DFT results

Calculations on Ni2AuSn (space group P4/mmm) with GGA-PBEsol yield a formation enthalpy of -0.15 eV atom⁻¹.

With GGA-PBEsol, we obtain for Pt7Al (space group Fm-3m, No. 225) (P = 2 GPa) a calculated bandgap of 0.00 eV.

In the lab, unstrained GaSe (R3m) shows a band gap of 2.1 eV (Photoluminescence). With DD-r²SCANH, we obtain for γ-gallium(II) selenide (space group R3m, No. 160) (uniaxial strain ∥ [1-100]: +1.6%) a calculated bandgap of 1.94 eV.

Calculations on ScHfAu4 (space group C2/m) with r²SCAN yield a formation enthalpy of -0.78 eV atom⁻¹.